Computed values

| crystal | symmetry | case | method | remark | result | measured |
|---|---|---|---|---|---|---|
| TaYO₄ | C2/c | - | DFT-PBEsol | - | E − E(Pmn21 ordering) 54.98 meV/atom | - |
| SrC2N2Te2 | C2/c | - | DFT-PBE | doubtful | directional harmonic mean hole mass ⟨1/mh*⟩⁻¹ 1.240 m₀ | - |
| AgCu4Al5 | C2/m | - | PBEsol+D3 | - | N(E) within ~0.2 eV of EF 0.207 states/eV per atom | - |
| Pb5SSe4 | I4/mmm | - | MACE-MPA-0 (machine-learned potential) | without LO-TO splitting | highest optical phonon frequency at Γ 210 cm^-1 | - |
| AgInSeS | I212121 | +1% biaxial strain in the (010) plane | DFT-PBE | - | E_strained − E_unstrained 0.653 meV/atom; avg. in-plane stress (+ = tension) 0.401 GPa | - |
| PtCoB | Fmmm | - | DFT-PBEsol | - | heat of formation -0.03 eV atom⁻¹ | - |
| Cu₃AsS₄ | Pmn2₁ | biaxial ε∥ = -1%, (001) plane | DFT-PBE | - | V/N 18.6 A^3/atom | unstrained Cu3AsS4 (Pmn21): volume 18.27 Å³/atom (diffraction) |
| GdNa₃I₆ | C2 | - | PBE+U | - | largest on-site spin moment 6.870 μ_B | - |
| Ge5SiN8 | Pm | +0.5% uniaxial strain along [010] | DFT-PBEsol | - | conduction-band effective mass 0.29 m₀ | - |
| Sb₂Se₃ | P2₁/m | - | DFT-PBEsol | doubtful: it includes the strain energy of another functional's geometry | heat of formation -0.22 eV atom⁻¹ | Sb2Se3 (Pnma): formation enthalpy -127.9 kJ/mol (powder, 298.15 K, direct-synthesis block calorimetry) |
| PbTi2HfO6 | R32 | - | PW91 | doubtful: it includes the strain energy of another functional's geometry | heat of formation -2.69 eV atom⁻¹ | - |
| TiPt₄Si₃ | Pm | -2.4% equibiaxial strain in (010), other strain components zero | DFT-PBEsol | doubtful | E_strained − E_unstrained 20.70 meV/atom | - |
| Sc₃In₅N₈ | Cmm2 | biaxial ε∥ = -0.75%, (010) plane | DFT-PBEsol | - | E_strained − E_unstrained 1.282 meV/atom; avg. in-plane stress (+ = tension) -1.707 GPa | - |
| Ti4Al2CN | P-3m1 | at 5 GPa | DFT-PBEsol | - | density of states at the Fermi level 0.478 states/eV per atom | - |
| body-centered cubic Nb | - | - | TPSS | - | bulk modulus K 179 GPa | bulk modulus 170.3 GPa (bcc) |
| CrV₁₁B₈ | P2/m | - | DFT-PBE | - | net spin moment 0.00 μB per atom | - |
| InSc₂YN₄ | P2/m | under uniaxial strain of +0.5% in the [001] direction | DFT-PBEsol | - | calculated minimum direct band gap 0.734 eV | - |
| goethite (HFeO2) | Pnma | +0.75% biaxial strain in the (001) plane | DFT-PBE | not the ground state | calculated electronic band gap 0.00 eV | - |
| HfSn2 | P6222 | - | DFT (r2SCAN) | - | length of lattice vector a 5.512 Å; unit-cell edge length c 7.623 Å; crystal density 10.33 g/cm^3; average distance from each atom to its closest neighbor 2.997 Å; shortest Sn–X distance (X in the first shell) 2.997 Å; distance from tin to the furthest atom in its first coordination sphere 3.193 Å | a = 5.47, c = 7.599 Å (powder X-ray diffraction) |
| GaInAs₂ | P3m1 | - | DFT-PBEsol | - | heat of formation -0.22 eV atom⁻¹ | - |
| Ca2TiVO6 | P4/mmm | at 4.5 GPa | DFT-PBEsol | - | length of lattice vector a 3.769 Å; unit-cell edge length c 7.556 Å; crystal density 4.254 g/cm^3; average distance from each atom to its closest neighbor 2.034 Å; shortest Ti–X distance (X in the first shell) 1.884 Å; distance from titanium to the furthest atom in its first coordination sphere 1.917 Å | - |
| ZrSi | P63/mmc | -0.8% biaxial strain in the (0001) plane | PET-OMat-S (machine-learned potential) | - | V/N 20.6 A^3/atom | unstrained ZrSi (Cmcm): volume 17.49 Å³/atom (diffraction) |
| ZrGeSi2O8 | Pm | - | SevenNet-0 (machine-learned potential) | - | min. optical phonon freq. at Γ (imag. as negative) 123.8 cm^-1 | - |
| MgNb2O6 | P42/mnm | - | DFT (LDA) | doubtful: it includes the strain energy of another functional's geometry | E − E(P4̄21m ordering) -12.38 meV/atom | - |
| beta-CrPO₄ | - | biaxial ε∥ = +1.5%, (001) plane | rSCAN | not the ground state | largest on-site spin moment 2.861 μ_B | CrPO4 (Cmcm): ordered moment 2.55 μB (for Cr, give or take 0.1, at 5 K, by neutron diffraction, on a powder) |
| bronze-phase TiO₂ | - | under uniaxial strain of +1.2% in the [010] direction | DFT-PBEsol | - | directional harmonic mean hole mass ⟨1/mh*⟩⁻¹ 3.520 m₀ | unstrained TiO2 (anatase, I41/amd): hole mass 0.8 m_e (298 K) |
| Zn₄SSe₃ | Cm | Cm ordered phase, 46% dissimilar pairs | DFT (r2SCAN) | - | crystal density 5.029 g/cm^3; average distance from each atom to its closest neighbor 2.390 Å; length of lattice vector a 13.70 Å; unit-cell parameter b 7.913 Å; unit-cell edge length c 6.853 Å; lattice angle β of the conventional cell 109.5 ° | - |
| wurtzite GaP | - | at 2 GPa | hybrid DFT (HSE06) | - | calculated electronic band gap 2.19 eV | GaP (P63mc): band gap 2.19 eV (nanostructure, film, 10 K, photoluminescence excitation) |
| Ge₂SSe | P2₁/m | - | PET-MAD-S 1.6 (machine-learned potential) | doubtful: it includes the strain energy of another functional's geometry | E − E(Pmn21 ordering) -0.654 meV/atom | - |
| zincblende GaN | F4̄3m | - | PW91 | - | V/N 12.1 A^3/atom | GaN (P63mc): volume 11.52 Å³/atom (diffraction) |
| Sn₃Ge₄Si₃ | Cm | biaxial ε∥ = -3%, (001) plane | DFT (r2SCAN) | - | distance from tin to the furthest atom in its first coordination sphere 2.767 Å; strain along the (001) plane normal 2.129 % | - |
| LiNaAs₂F₁₂ | R3̄m | - | BLYP | - | calculated minimum direct band gap 4.761 eV | - |